* CsTa2Se4 (#59): r2SCAN meta-GGA atomic volume 27.8 A^3/atom
* PbSnO2F4 (#2): r2SCAN meta-GGA atomic volume 13.4 A^3/atom
* ordered BeTe0.5Se0.5 (#33): r2SCAN meta-GGA atomic volume 19.8 A^3/atom
* MgF2 (#62): r2SCAN+rVV10 atomic volume 11.3 A^3/atom [experiment: MgF2 (P42/mnm): volume = 10.87 Å³/atom (diffraction)]
* Ta4BeSi3As4 (Amm2): r2SCAN meta-GGA atomic volume 15.7 A^3/atom
* SrBiO3 (#14): r2SCAN meta-GGA atomic volume 15.5 A^3/atom [experiment: volume = 15.38 Å³/atom (diffraction)]
* ZrTaGa4 (C2/m): r2SCAN meta-GGA atomic volume 16.7 A^3/atom
* ordered Sn0.025Ge0.625Si0.35 (#81): r2SCAN meta-GGA atomic volume 22.0 A^3/atom
* SrPdS2 (#141): r2SCAN+rVV10 atomic volume 21.0 A^3/atom
* TaAu2 (#139): r2SCAN meta-GGA atomic volume 17.3 A^3/atom
* CsK2TlNbO3F3 (#107): r2SCAN+rVV10 atomic volume 18.4 A^3/atom
* Na2Ca(O2)2 (#122): HSE06 hybrid DFT atomic volume 13.6 A^3/atom
* Tl2InTi15O12Te6 (#123): r2SCAN meta-GGA atomic volume 17.2 A^3/atom
* ScNiB4 (#139): r2SCAN meta-GGA atomic volume 9.3 A^3/atom [experiment: ScNiB4 (Pbam): volume = 8.84 Å³/atom (diffraction)]
* marcasite RuP2: r2SCAN meta-GGA atomic volume 14.6 A^3/atom [experiment: volume = 14.42 Å³/atom (diffraction)]
* SrCa2SbI3 (#123): r2SCAN meta-GGA atomic volume 39.0 A^3/atom